First-principles data

crystal; symmetry; system; theory; result; observed
Mg2FeRuO6; R3; -; r²SCAN+U; E_f -2.1 eV atom⁻¹; -
orthorhombic ZnO2H2; Cmc21, No. 36; -; hybrid DFT (HSE06); calculated direct band gap 4.22 eV; -
NaMn2HO2; Cc; -; DFT (r2SCAN); net spin moment 0.0 Bohr magnetons per atom; -
rhombohedral Ga2PtMn2; R-3m, No. 166; -; r²SCAN+rVV10; "crystallographic density Dx 10.21 g/cm3; energy relative to competing phases 128 meV atom⁻¹; atomisation energy per atom 4.19 eV atom⁻¹; DOS at EF 0.33 per eV per atom"; -
cubic InBr; Fm-3m, No. 225; -; r²SCAN+rVV10; calculated bandgap energy 1.2 eV; InBr (Cmcm): band gap = 2.13 eV (single crystal, 2 K, wavelength-modulated absorption)
KCaCl3; R-3; -; DD-r²SCANH; calculated bandgap energy 9.2 eV; -
orthorhombic MnLi5N4; Pmmn, No. 59; -; DFT (r2SCAN); "crystallographic density Dx 2.47 g/cm3; energy relative to competing phases 16 meV atom⁻¹; atomisation energy per atom 3.62 eV atom⁻¹"; -
rhombohedral GaTaB2O6; R-3, No. 148; -; DFT (r2SCAN); net spin moment 0.0 Bohr magnetons per atom; -
fluorite-type SrCl2; Fm-3m; -; diffusion Monte Carlo on cohesion (with LDA's fixed nodes, against r²SCAN+rVV10); change in cohesive energy on going from DFT to diffusion QMC -0.10 eV atom⁻¹; -
tetragonal SnNb2Ta; P42/mmc, No. 131; -; DFT-PBE; volume per atom 19 Å3/atom; -
InThF7; C2; -; hybrid DFT (HSE06); net spin moment 0.0 Bohr magnetons per atom; -
tetragonal CHP; I4mm, No. 107; -; r²SCAN+D4; net spin moment 0.0 Bohr magnetons per atom; -
rhombohedral K2Ge2O5; R3, No. 146; ion: K, by: vacancy; the learned potential PET-MAD (on structures that it relaxed and DFT didn't); "MLIP energy barrier for potassium migration via the vacancy mechanism 0.18 eV; K vacancy migration barrier for 3D diffusion (machine-learning potential) 0.34 eV"; -
tetragonal CuBr; I4/m, No. 87; -; rev-vdW-DF2; E_f -0.2 eV atom⁻¹; CuBr (F-43m): formation enthalpy = -24.85 kcal/mol, or -0.5388 eV/atom
kuksite (Pb3Zn3TeO14P2); -; -; DD-r²SCANH with spin-orbit coupling; calculated bandgap energy 5.5 eV; band gap = 4.9 eV (trigonal)
cubic TaCrPb2O6; Fm-3m, No. 225; -; DFT (r2SCAN); volume per atom 13 Å3/atom; -
KInSnS4; P2/m; -; DFT-PBE; volume per atom 28 Å3/atom; -
monoclinic Zn2BaLi2O4; C2/m, No. 12; -; DFT (r2SCAN); net spin moment 0.0 Bohr magnetons per atom; -
rhombohedral LuNaO2; R-3m, No. 166; -; G0W0 with spin-orbit coupling; calculated bandgap energy 6.3 eV; -
Sc2ZnS4 thiospinel; -; gap: G0W0, wavelength: 589, thickness: 500; an independent-particle absorption spectrum (r²SCAN+rVV10, shifted to G0W0's gap); "calculated absorption onset offset E_onset − Eg 1.06 eV; RI at 589 nm 2.63; birefringence at 589 nm 0.000"; -
rhombohedral ordered Hg0.5Cd0.5O; R-3m, No. 166; -; DFT (r2SCAN); volume per atom 16 Å3/atom; Hg0.5Cd0.5O (C2/m): volume = 15.04 Å³/atom (diffraction)
hexagonal CaLi2Ge; P63mc, No. 186; -; hybrid DFT (HSE06); "calculated direct band gap 1.21 eV; crystallographic density Dx 2.48 g/cm3; energy relative to competing phases 17 meV atom⁻¹"; -
tetragonal VRbF4; P4/mmm, No. 123; -; r²SCAN+U; "crystallographic density Dx 3.61 g/cm3; energy relative to competing phases 23 meV atom⁻¹"; -
monoclinic SnK2Cl6; -; -; hybrid DFT (HSE06); calculated direct band gap 4.13 eV; -
trigonal BiPbCsBr6; P312, No. 149; -; hybrid DFT (HSE06); calculated direct band gap 3.96 eV; -
MgNiSi2; Cmcm; -; DFT (r2SCAN); net spin moment 0.0 Bohr magnetons per atom; -
orthorhombic W2TaBP2; Amm2, No. 38; -; DFT-PBE; "crystallographic density Dx 12.62 g/cm3; energy relative to competing phases 65 meV atom⁻¹; atomisation energy per atom 6.87 eV atom⁻¹; DOS at EF 0.44 per eV per atom"; -
ScCrO4; I41/amd; -; DFT (r2SCAN); "shear modulus G 44 GPa; elastic modulus 120 GPa"; -
cubic InHgPd2; Fm-3m, No. 225; -; DFT (r2SCAN); volume per atom 17 Å3/atom; -
VO; P-6m2; -; r²SCAN+U; net spin moment 0.0 Bohr magnetons per atom; -
tetragonal PdCoP; P4/nmm, No. 129; -; DFT (r2SCAN); E_f -0.6 eV atom⁻¹; -
hexagonal Ni4LaC; P6/mmm, No. 191; -; DFT (r2SCAN); E_f -0.2 eV atom⁻¹; -